Ti8VCo [P4/m] by r2SCAN -> incompressibility 118 GPa
CrNb5O6 [P4/mmm] by r2SCAN -> incompressibility 248 GPa
Li4MoO5 [P-1] by r2SCAN -> incompressibility 87 GPa
MnNb4Te4 [P4/m] by r2SCAN -> incompressibility 16 GPa
Li2MnVO4F [Pnma] by r2SCAN+U -> incompressibility 72 GPa
AlBO3 [C2/m] by r2SCAN -> incompressibility 226 GPa; vs measured: AlBO3 (R-3c): bulk modulus 207.2 GPa (synchrotron powder XRD in a diamond anvil cell at room temperature)
Ba2V5SbAs4 [I4/m] by r2SCAN -> incompressibility 45 GPa
Ti4Cr2AlC5 [P63/mmc] by PBEsol -> incompressibility 220 GPa